AuZn2Ga2 in Ccc2, orthorhombic was studied in DFT-PBE, where its theoretical density equals 8.508 g cm⁻³, its average nearest-neighbor distance ⟨d_NN⟩ equals 2.648 angstrom, its lattice parameter along the a axis equals 5.196 angstrom, its cell length b equals 12.21 angstrom, its lattice parameter c equals 5.749 angstrom and its average nearest-neighbor distance at the 5-coordinate Ga site equals 2.697 angstrom.

Sr2TiSnO6 in P4/mmm (P4/mmm order with 33% unlike pairs) was studied in DFT-PBEsol, where its theoretical density equals 5.752 g cm⁻³ and its average nearest-neighbor distance ⟨d_NN⟩ equals 2.123 angstrom.

Within DFT-PBEsol, YPtBi in F-43m (+0.8% uniaxial strain along [001]) is found to have a theoretical density of 11.11 g cm⁻³, an average nearest-neighbor distance ⟨d_NN⟩ of 2.882 angstrom, a shortest Pt nearest-neighbour distance of 2.882 angstrom, a longest Pt bond length in the first coordination shell of 2.882 angstrom and a strain averaged over the two transverse directions of -0.242 %.

Li2HfWO6 in R3, rhombohedral was studied in DFT-PBE, where its theoretical density equals 7.214 g cm⁻³, its average nearest-neighbor distance ⟨d_NN⟩ equals 1.961 angstrom, its lattice parameter along the a axis equals 5.199 angstrom, its lattice parameter c equals 13.93 angstrom and its average nearest-neighbor distance at the 3-coordinate Hf site equals 2.009 angstrom.

ordered Rb0.5K0.5LaSe2 in C2/m, monoclinic was studied in DFT-PBE, where its theoretical density equals 4.408 g cm⁻³, its average nearest-neighbor distance ⟨d_NN⟩ equals 3.137 angstrom, its lattice parameter along the a axis equals 15.88 angstrom, its cell length b equals 4.465 angstrom, its lattice parameter c equals 7.735 angstrom and its conventional unit cell angle β equals 99.29 degrees.

TiNbGe2Si2 in C2, monoclinic was studied in DFT-PBE, where its theoretical density equals 6.167 g cm⁻³, its average nearest-neighbor distance ⟨d_NN⟩ equals 2.599 angstrom, its lattice parameter along the a axis equals 4.933 angstrom, its cell length b equals 8.524 angstrom, its lattice parameter c equals 5.022 angstrom and its conventional unit cell angle β equals 119.2 degrees.

ordered Sc0.5Al0.5N in P-4m2, tetragonal was studied in DFT-PBE, where its theoretical density equals 3.302 g cm⁻³, its average nearest-neighbor distance ⟨d_NN⟩ equals 1.981 angstrom, its lattice parameter along the a axis equals 3.278 angstrom, its lattice parameter c equals 4.679 angstrom and its average nearest-neighbor distance at the 4-coordinate Sc site equals 2.085 angstrom.

In the lab, PbZrO3 (Pbam) shows a density of 8.3 g/cm³. Within rev-vdW-DF2, PbZrO3 in P4mm is found to have a theoretical density of 7.847 g cm⁻³, an average nearest-neighbor distance ⟨d_NN⟩ of 2.150 angstrom, a lattice parameter along the a axis of 4.145 angstrom, a lattice parameter c of 4.266 angstrom and a first-shell ⟨d⟩ at the Zr site of 1.988 angstrom.

In the lab, LaVGe3 (P63/mmc) shows a = 6.259, c = 5.699 Å (polycrystal, powder X-ray diffraction). Within DFT-PBE, LaVGe3 in P6_3/mmc, hexagonal is found to have a theoretical density of 6.934 g cm⁻³, an average nearest-neighbor distance ⟨d_NN⟩ of 2.670 angstrom, a lattice parameter along the a axis of 6.308 angstrom, a lattice parameter c of 5.666 angstrom and an average nearest-neighbor distance at the 6-coordinate V site of 2.546 angstrom.

Sn4Si3C in P3m1 was studied in DFT-r2SCAN, where its theoretical density equals 4.795 g cm⁻³, its average nearest-neighbor distance ⟨d_NN⟩ equals 2.433 angstrom, its lattice parameter along the a axis equals 4.080 angstrom, its lattice parameter c equals 13.72 angstrom and its first-shell ⟨d⟩ at the Sn site equals 2.575 angstrom.

Experiment gives LuTaO4 (phase not stated) a density of 9.75 g/cm³. Within DFT-PBE, lutetium tantalate in P-4m2, tetragonal is found to have a theoretical density of 10.18 g cm⁻³ and a lattice parameter along the a axis of 3.565 angstrom.

L12 PdAu3 in Pm-3m, cubic was studied in DFT-PBE, where its theoretical density equals 16.60 g cm⁻³, its average nearest-neighbor distance ⟨d_NN⟩ equals 2.911 angstrom, its lattice parameter along the a axis equals 4.117 angstrom and its average nearest-neighbor distance at the 12-coordinate Au site equals 2.911 angstrom.

ordered In0.5Ga0.5O in Cmmm, orthorhombic was studied in DFT-PBE, where its theoretical density equals 4.692 g cm⁻³, its average nearest-neighbor distance ⟨d_NN⟩ equals 2.018 angstrom, its lattice parameter along the a axis equals 9.723 angstrom, its cell length b equals 9.947 angstrom, its lattice parameter c equals 3.170 angstrom and its average nearest-neighbor distance at the 4-coordinate In site equals 2.753 angstrom.

Within DFT-PBEsol, Fe3CoPt3 in Cm is found to have a theoretical density of 14.78 g cm⁻³, an average nearest-neighbor distance ⟨d_NN⟩ of 2.563 angstrom, a lattice parameter along the a axis of 8.383 angstrom, a cell length b of 3.718 angstrom, a lattice parameter c of 5.916 angstrom and a conventional unit cell angle β of 98.38 degrees.

ordered Ru2Ge0.5Si0.5 in P-6m2, hexagonal was studied in DFT-PBE, where its theoretical density equals 10.09 g cm⁻³, its average nearest-neighbor distance ⟨d_NN⟩ equals 2.507 angstrom, its lattice parameter along the a axis equals 4.254 angstrom, its lattice parameter c equals 5.301 angstrom and its first-shell ⟨d⟩ at the Ru site equals 2.715 angstrom.

ordered Sc0.25Ga0.25Al0.5N in P-42m, tetragonal was studied in DFT-PBEsol, where its theoretical density equals 4.017 g cm⁻³, its average nearest-neighbor distance ⟨d_NN⟩ equals 1.938 angstrom, its lattice parameter along the a axis equals 4.511 angstrom, its lattice parameter c equals 4.563 angstrom and its average nearest-neighbor distance at the 4-coordinate Sc site equals 2.052 angstrom.

CuZnO2 in R3m, rhombohedral was studied in DFT-r2SCAN, where its theoretical density equals 5.827 g cm⁻³, its average nearest-neighbor distance ⟨d_NN⟩ equals 1.945 angstrom, its lattice parameter along the a axis equals 3.195 angstrom, its lattice parameter c equals 31.12 angstrom and its average nearest-neighbor distance at the 4-coordinate Cu site equals 1.945 angstrom.

Ba2SrZr3O9 in P4/mmm, tetragonal was studied in DFT-PBE, where its theoretical density equals 5.763 g cm⁻³, its average nearest-neighbor distance ⟨d_NN⟩ equals 2.274 angstrom, its lattice parameter along the a axis equals 4.215 angstrom, its lattice parameter c equals 12.65 angstrom and its first-shell ⟨d⟩ at the Zr site equals 2.105 angstrom.

Within DFT-PBEsol, NiTa2 in Fm-3m, cubic is found to have a theoretical density of 13.74 g cm⁻³, an average nearest-neighbor distance ⟨d_NN⟩ of 2.546 angstrom, a lattice parameter along the a axis of 5.880 angstrom and an average nearest-neighbor distance at the 4-coordinate Ta site of 2.546 angstrom.

As measured, W (Im-3m) has a density of 19.3 g/cm³ (bcc, wire) and a = 3.165 Å (cubic, 293 K, asymmetric X-ray film method). Within DFT-r2SCAN, α-tungsten is found to have a theoretical density of 19.12 g cm⁻³, an average nearest-neighbor distance ⟨d_NN⟩ of 2.748 angstrom, a lattice parameter along the a axis of 3.173 angstrom and an average nearest-neighbor distance at the 8-coordinate W site of 2.748 angstrom.

MnFeCo2 in P4/mmm, tetragonal was studied in DFT-PBE, where its theoretical density equals 8.143 g cm⁻³, its average nearest-neighbor distance ⟨d_NN⟩ equals 2.464 angstrom, its lattice parameter along the a axis equals 2.855 angstrom, its lattice parameter c equals 5.718 angstrom and its average nearest-neighbor distance at the 12-coordinate Co site equals 2.595 angstrom.

Within DFT-PBE, AlSn in Pm-3m, cubic is found to have a theoretical density of 5.318 g cm⁻³, an average nearest-neighbor distance ⟨d_NN⟩ of 3.092 angstrom, a lattice parameter along the a axis of 3.570 angstrom and a smallest separation between any tin atom and another atom of 3.092 angstrom.

Within PBE+D3(BJ), ordered InSe0.75S0.25 in P3m1, trigonal (remark: doubtful) is found to have a theoretical density of 5.316 g cm⁻³ and a lattice parameter c of 16.56 angstrom.

As measured, Ti (Im-3m) has a density of 4.4 g/cm³ (β, bcc, high-temperature phase) and a = 3.313 Å (β, bcc, high-temperature phase). Within DFT-r2SCAN, Ti in Im-3m is found to have a theoretical density of 4.615 g cm⁻³, an average nearest-neighbor distance ⟨d_NN⟩ of 2.818 angstrom, a lattice parameter along the a axis of 3.254 angstrom and a smallest separation between any titanium atom and another atom of 2.818 angstrom.